[PBE+D2] FeCo2 (space group No. 164), (0001)-oriented surface, 6.1 Å thick film (remark: doubtful: it includes the strain energy of another functional's geometry): γ_surf = 2.97 J/m^2
[PBE+D3(BJ)] YBiSSe2 (space group No. 160): cell length a = 4.063 Å, c = 28.13 Å, crystallographic density Dx = 6.044 g cm⁻³, average nearest-neighbor distance ⟨dNN⟩ = 2.780 Å, average layer-to-layer distance = 9.376 Å
[PBE] rock salt BaS (space group No. 225), (110)-oriented surface, 8.9 Å thick film: electron affinity = 1.51 eV [expt.: BaS (cubic, Fm-3m): electron affinity = 0.84 eV (800 K)]
[r2SCAN] ordered Mg0.5Zn0.5O (space group No. 166), neutral Li interstitial (Li_{i}), biaxial ε∥ = -1.6% in (0001) ({111} in cubic indices), 28 atoms/cell: calculated largest energy gap near the Fermi level = 3.180 eV, calculated HOMO-LUMO gap = 0.000 eV [expt.: Mg0.5Zn0.5O (alloy, P63mc): band gap = 4.5 eV (film)]
[LDA] layered hexagonal AlN: calculated largest energy gap near the Fermi level = 3.446 eV, calculated HOMO-LUMO gap = 3.446 eV [expt.: AlN (P63mc): band gap = 6.0 eV (direct)]
[r²SCAN+rVV10] ordered Sc0.5Al0.5N (space group No. 123), neutral vacancy on the Al sublattice (V_{Al}), cell size N_atoms = 64: calculated largest energy gap near the Fermi level = 1.124 eV, calculated HOMO-LUMO gap = 0.000 eV
[PBEsol+D3] BiSb3Se3Te3 (space group No. 1), substitutional Cd on the Sb site (Cd_{Sb}) (next to 2 Se and 4 Te), 1 in every 9 substituted (remark: doubtful: it includes the strain energy of another functional's geometry): substitution energy E_sub = -0.28 eV
[r2SCAN] Al4GeO8 (space group C2/m), neutral Al vacancy (4-fold site), 26-atom cell, from the pure elements: E_form = 12.77 eV
[PBE] InAlPSb (space group No. 160), (11-20)-oriented surface, 4.3 Å thick film: γ_surf = 0.43 J/m^2
[PBEsol] InGaO3 (space group No. 148), (0001)-oriented surface, 9.4 Å thick film: IP = 6.42 eV
[PBE] Ru3Ga4 (space group No. 12), (001)-oriented surface, 14.3 Å thick film (remark: doubtful: it includes the strain energy of another functional's geometry): γ_surf = 1.35 J/m^2
[PBEsol] InGa2P2Sb (space group No. 119), (100)-oriented surface, 4.1 Å thick film: average nearest-neighbor distance ⟨dNN⟩ = 2.399 Å, z_max − z_min of the slab's atomic positions = 4.081 Å, minimum distance between any two atoms = 2.285 Å
[PBE] IrWO5 (space group No. 38): density of states within about 0.2 eV of the Fermi energy = 0.253 states/eV per atom
[HSE06@PBE] SiO2 (space group R32): calculated largest energy gap near the Fermi level = 7.381 eV, calculated HOMO-LUMO gap = 7.381 eV [expt.: SiO2 (amorphous, fused silica): band gap = 9.0 eV (298 K)]
[HSE06] SnS2, substitutional P on the S site (P_{S}) in a sheet, 1 in every 24 substituted (remark: doubtful): IP = 7.01 eV
[WC] Pd2GeSi (space group Pmn21): density of states within about 0.4 eV of the Fermi energy = 0.291 states/eV per atom
[PBE+D3(BJ)] ScAgP2S6 (space group No. 163), atomically thin sheet, 1-layer: calculated smallest valence-to-conduction band gap at the same k-point = 2.002 eV
[MACE-MPA-0+D3(BJ) (machine-learned potential)] GePbN2O (space group Cm): atomic volume = 16.3 Å³/atom
[r²SCAN+rVV10] ordered Hf0.5Zr0.5O2 (space group No. 88), neutral vacancy on the Hf sublattice (V_{Hf}), cell size N_atoms = 24: total spin magnetic moment of the cell = 4 μ_B, maximum local spin moment = 0.745 μ_B
[PBE] Cd2HgZn2Se5 (space group No. 8): average distance from Se to its 4 nearest neighbors = 2.613 Å
[PBEsol] Pt2Pd2GeSn (space group No. 47), substitutional In on the Pd site (In_{Pd}), dopant: In, 25%: density of states within about 0.4 eV of the Fermi energy = 0.364 states/eV per atom
[PET-MAD-S 1.6 (machine-learned potential)] FeB-type TiSi (space group No. 62), (001)-oriented surface, 9.9 Å thick film: γ_surf = 2.54 J/m^2
[PBE+D3(BJ)] HfSnTe3S (space group No. 6): atomic volume = 29.2 Å³/atom
[LAK] SbAs (space group No. 160), neutral vacancy on the As sublattice (V_{As}), in the arsenic-rich limit, using a cell of 32 atoms (remark: doubtful: it includes the strain energy of another functional's geometry): E_form = 1.10 eV
[HSE06@PBE] rutile GeO2 (space group P42/mnm): calculated smallest valence-to-conduction band gap at the same k-point = 3.760 eV [expt.: optical gap = 5.35 eV (rutile, direct-allowed transition)]
[LDA] fcc Pt, (001)-oriented surface, 6.0 Å thick film (remark: doubtful: it includes the strain energy of another functional's geometry): γ_surf = 2.47 J/m^2 [expt.: Pt (Fm-3m): mean surface energy = 2.28 J/m² (polycrystal)]
[PBE0] Cd3Hg3SSe5 (space group No. 156), neutral antisite S on the Se sublattice (S_{Se}) (site 1 of 5), cell size N_atoms = 36: calculated largest energy gap near the Fermi level = 1.206 eV, calculated HOMO-LUMO gap = 1.206 eV
[rVV10] NbMoW2Se8 (space group Pmm2): E_f = -0.57 eV atom⁻¹
[r2SCAN] TiNbO4 (space group No. 119): atomic volume = 12.4 Å³/atom
[PBEsol] Hf2PtNiGe2 (space group No. 160), (11-20)-oriented surface, 8.4 Å thick film: electron affinity = 4.09 eV
[PBEsol] TiWSi4 (space group No. 38), (010)-oriented surface, 10.0 Å thick film: average nearest-neighbor distance ⟨dNN⟩ = 2.521 Å, z_max − z_min of the slab's atomic positions = 8.884 Å, minimum distance between any two atoms = 2.442 Å
[PBE+D3(BJ)] monoclinic GaTe (space group No. 12), atomically thin sheet, 2 monolayers (remark: doubtful: the k-mesh, or the interpolation on it, may be too coarse): cleavage energy = 0.55 J/m^2